We ran r2SCAN on Au2InSb (R-3m) (+1.6% [1-100] uniaxial strain) and found that its near-Fermi-level density of states (DOS, window half-width ≈ 0.2 eV) is 0.434 states/eV per atom, its mean Fermi speed is 11.09 10⁵ m/s, its strain energy is 0.462 meV/atom and its σ (uniaxial, tension positive) is 0.387 GPa.
In the lab, RuLaBa2O6 (P-1) shows an ordered moment of 1.96 μB (powder, for Ru, neutron diffraction). We ran rev-vdW-DF2 on RuLaBa2O6 (P-1) (remark: not the ground state) and found that its maximum spin magnetic moment on a single atom is 1.945 Bohr magnetons.
We ran LDA on GaSeBr (P21/m) (in the GaSeCl lattice) (remark: without LO-TO splitting) and found that its highest optical phonon frequency at Γ is 336 cm^-1.
When AlAu2In (P4/mmm) is calculated with r2SCAN+SOC, the near-Fermi-level density of states (DOS, window half-width ≈ 0.2 eV) is 0.374 states/eV per atom and the mean Fermi speed is 10.39 10⁵ m/s.
We ran PBEsol on AlRhW (P3112) and found that its softest optical mode frequency at q = 0 (negative if unstable) is 88.19 cm^-1.
We ran r2SCAN on CsRb3Na4Se2Te2 (I4mm) (remark: doubtful) and found that its hole effective mass m_h* harmonically averaged over directions is 1.123 mₑ.
When AlB4N4P (R3m) is calculated with PET-OMat-S (machine-learned potential), the arithmetic mean of the Voigt and Reuss shear moduli is 165.3 GPa, the E_VRH is 405.1 GPa, the elastic stiffness constant C11 is 440.8 GPa, the elastic stiffness constant C12 is 134.7 GPa, the elastic stiffness constant C13 is 109.1 GPa and the elastic stiffness constant C33 is 649.7 GPa.
We ran HSE06 on Al2Ga3BP6 (P3m1) and found that its formation energy is -0.44 eV/atom.
When Cu2CaSiAs (I4mm) (in the CaPd2SiAs lattice) is calculated with PBEsol, the ρ_0 × λ (∥ c) is 19.56 10⁻¹⁶ Ω m².
We ran PBEsol on CuBa2Se3 (Immm) and found that its bulk modulus K is 44 GPa.
When BaSrCdMoO6 (F-43m) is calculated with PBEsol, the formation energy is -2.31 eV/atom.
We ran HISS on Mo5Ta (C2/m) and found that its near-Fermi-level density of states (DOS, window half-width ≈ 0.2 eV) is 0.345 states/eV per atom.
When Mo3Nb2 (Fmmm) is calculated with PBEsol (remark: doubtful: it relaxed to a cell whose proportions differ from the given one's by over 8%), the near-Fermi-level density of states (DOS, window half-width ≈ 0.4 eV) is 0.552 states/eV per atom and the frequency of the highest optical mode at Γ in the computed cell is 255.7 cm^-1.
We ran HSE06 on LiIrS2 (P-3m1) and found that its calculated direct band gap is 2.386 eV.
When Hg4ZnSe2Te3 (I-4m2) is calculated with PBEsol, the volume is 30.9 A^3/atom.
We ran PBEsol on HfNbSiN (R3m) and found that its formation energy is -0.92 eV/atom.